Simulation summary

[MS-B86bl] strontium manganese platinum arsenide SrMnPtAs2 (space group F222): electronic DOS in a window of about ±0.4 eV centered on the Fermi energy = 0.462 states/eV per atom, largest single-site spin moment (m_max) = 3.620 μ_B
[PBEsol+SOC] iron silicide Fe2Si (space group P-3m1), ferromagnetic configuration: electronic DOS in a window of about ±0.4 eV centered on the Fermi energy = 0.687 states/eV per atom, largest single-site spin moment (m_max) = 2.519 μ_B, largest orbital moment magnitude on any atom = 0.044 μ_B
[PBEsol] FeCoNi intermetallic (space group Pnma): electronic DOS in a window of about ±0.4 eV centered on the Fermi energy = 1.308 states/eV per atom, spin polarisation near the Fermi level = -25.86 %, isotropic shear modulus μ (Hill approximation) = 83.56 GPa, aggregate Young's modulus Y (VRH) = 222.7 GPa, largest single-site spin moment (m_max) = 2.490 μ_B, isotropic Poisson ratio (VRH) = 0.333; vs observed: FeCoNi (alloy, Fm-3m): Young's modulus = 174 GPa (isotropic average from single-crystal sound velocities), Poisson's ratio = 0.34 (isotropic average from single-crystal sound velocities); FeCoNi (Fm-3m): shear modulus = 60 GPa (polycrystal)
[PBEsol] SrCaIrAuIn4 (space group P1), (001) in-plane biaxial strain of -1%: electronic DOS in a window of about ±0.4 eV centered on the Fermi energy = 0.456 states/eV per atom, E_strained − E_unstrained = 1.334 meV atom⁻¹, mean in-plane stress σ_∥ (positive = tensile) = -0.914 GPa
[MS-PBEl] BeAg2GeSe4 (space group Ama2): electronic DOS in a window of about ±0.4 eV centered on the Fermi energy = 0.383 states/eV per atom
[r²SCAN+D3(BJ)] titanium niobium molybdenum sulfide TiNb2MoS8 (space group Imm2), 1 GPa: electronic DOS in a window of about ±0.4 eV centered on the Fermi energy = 0.610 states/eV per atom
[r2SCAN] Cu2CdS4 (space group I41/a): electronic DOS in a window of about ±0.4 eV centered on the Fermi energy = 0.281 states/eV per atom
[LDA] Zr2Pt2Se7Te (space group P3m1): electronic DOS in a window of about ±0.4 eV centered on the Fermi energy = 0.291 states/eV per atom
[r2SCAN] Au2CuAlTe4 (space group Aem2), at 1.5 GPa: electronic DOS in a window of about ±0.4 eV centered on the Fermi energy = 0.506 states/eV per atom
[BLYP] HT-TiPtGe (space group Pnma), (001) in-plane biaxial strain of -0.75% (remark: doubtful: the average over energy may be far from the value at the Fermi level itself, and can even change the other way): electronic DOS in a window of about ±0.4 eV centered on the Fermi energy = 0.477 states/eV per atom
[r²SCAN+rVV10] HfVSe3Te (space group Pm): electronic DOS in a window of about ±0.4 eV centered on the Fermi energy = 0.408 states/eV per atom, spin polarisation near the Fermi level = 63.21 %, largest single-site spin moment (m_max) = 1.655 μ_B
[r2SCAN] barium manganese platinum nitride Ba2MnPtN (space group P4/mmm), 4 GPa (remark: doubtful: the average over energy may be far from the value at the Fermi level itself, and can even change the other way): electronic DOS in a window of about ±0.4 eV centered on the Fermi energy = 0.297 states/eV per atom
[SG4] La9Mn2Sn3 intermetallic (space group P-3m1): electronic DOS in a window of about ±0.4 eV centered on the Fermi energy = 0.756 states/eV per atom
[LDA] lead bismuth sulfide Pb2Bi2S7 (space group Imma) (remark: doubtful): electronic DOS in a window of about ±0.4 eV centered on the Fermi energy = 0.258 states/eV per atom
[r2SCAN] cobalt aluminum silicide Co2AlSi (space group Fm-3m), ferromagnetic (001) planes stacked antiferromagnetically: electronic DOS in a window of about ±0.4 eV centered on the Fermi energy = 0.361 states/eV per atom, largest single-site spin moment (m_max) = 0.799 μ_B, E − E(FM start) = 57.18 meV per Co atom
[HSE06] Zr5TaRu8Ga2 (space group P2/m), +2.4% biaxial strain in the (100) plane, other dimensions held: electronic DOS in a window of about ±0.4 eV centered on the Fermi energy = 0.245 states/eV per atom, E_strained − E_unstrained = 26.81 meV atom⁻¹, mean in-plane stress σ_∥ (positive = tensile) = 10.52 GPa